Computed values

molybdenum monoboride (MoB) [I4_1/amd], +2% strain applied along the [001] axis | vdW-DF2 | mean atomic volume: 11.0 A^3/atom; vs observed: unstrained MoB (I41/amd): volume = 10.23 Å³/atom (diffraction)
In6MoO12 [R-3] | HSE | mean atomic volume: 12.2 A^3/atom